At the HSE06@PBE level, CsBe2BO3F2 [R32] shows a computed direct gap Eg,dir of 7.934 eV. Experiment gives it an optical gap of 8.23 eV (UV absorption edge).

At the r2SCAN level, Ag3KSe2 [C2/m] (+1.5% (010) biaxial strain) shows a computed direct gap Eg,dir of 0.314 eV.